Calculated properties

Compound, Space group, System, experiment, Theory, Remark, Result
scandium gallium nitride (ScGa2N3), "Imm2, no. 44", -, -, MS2, doubtful: it includes the strain energy of another functional's geometry, formation enthalpy -0.9 eV per atom
ordered NaGaS0.5Te1.5, "P3m1, no. 156", -, -, HSEsol, -, theoretical bandgap 0.0 eV
ordered Ba0.5Ca0.5, "R-3m, no. 166", -, -, DFT-HSE06, -, theoretical bandgap 0.0 eV
ordered Sn0.5Ge0.5, "C2/m, no. 12", pressure: 4 GPa, -, mBEEF, -, mean density of states in a window of roughly ±0.2 eV centred on E_F 0.007 states/eV per atom
strontium calcium zinc arsenide (SrCaZnAs2), "Cmc2_1, no. 36", -, -, DFT-HSE06, -, lattice constant a 4.285 Å; unit cell dimension b 16.67 Å; c-axis lattice parameter 7.088 Å; ρ_calc 4.500 g/cm³; average nearest-neighbor distance 2.755 Å; min. As–1NN distance 2.543 Å
WPt intermetallic, "P4/nmm, no. 129", -, -, PET-OMAD-S (machine-learned potential), -, lowest q = 0 optical phonon frequency ν_opt (minus sign if imaginary) 45.30 cm⁻¹
scandium zirconium nitride (ScZrN), "P-6m2, no. 187", -, -, MS1, -, V/N 16 Å3/atom
GeSbS3, R-3, -, -, optPBE-vdW, -, effective mass of electrons 0.20 mₑ
La2Ru4ZnSn3 intermetallic, "P-4m2, no. 115", fixed La2Ru4ZnGe3 cell, -, HSE12s+SOC, -, theoretical bandgap 0.0 eV
magnesium scandium tungsten sulfide (Mg2ScWS6), "R3, no. 146", -, -, HISS, "doubtful: the run may have ended in a false, metastable or unconverged electronic or spin state", mean density of states in a window of roughly ±0.4 eV centred on E_F 0.336 states/eV per atom
SrSbS2Cl, "C2/m, no. 12", -, -, DFT-r2SCAN, -, lowest q = 0 optical phonon frequency ν_opt (minus sign if imaginary) 10.84 cm⁻¹; ε_∞ (isotropic average) 5.075; isotropically averaged refractive index n(λ → ∞) 2.253
PbSi5C2, "Amm2, no. 38", -, -, PET-OMAD-S (machine-learned potential), -, V/N 17 Å3/atom
gallium aluminum phosphide (Ga2AlP3), "P3m1, no. 156", -, -, GFN1-xTB (tight binding), -, V/N 22 Å3/atom
ordered GeSe0.75S0.25, "Cm, no. 8", -, "GeSe0.75S0.25 (alloy, Pnma): band gap 1.27 eV (nanostructure, diffuse reflectance)", DFT-r2SCAN, -, theoretical bandgap 1.2 eV
zirconium carbosulfide MAX phase, -, +3% biaxial (10-10) strain at constant perpendicular cell length, -, DFT-HSE06, -, mean density of states in a window of roughly ±0.2 eV centred on E_F 0.190 states/eV per atom
sanmartinite (zinc tungstate), -, under uniaxial strain of -1.2% in the [001] direction, "unstrained ZnWO4 (P2/c): refractive index 2.19 (single crystal, at 633 nm)", DFT-r2SCAN, -, lowest q = 0 optical phonon frequency ν_opt (minus sign if imaginary) 87.41 cm⁻¹; ε_∞ (isotropic average) 4.880; isotropically averaged refractive index n(λ → ∞) 2.209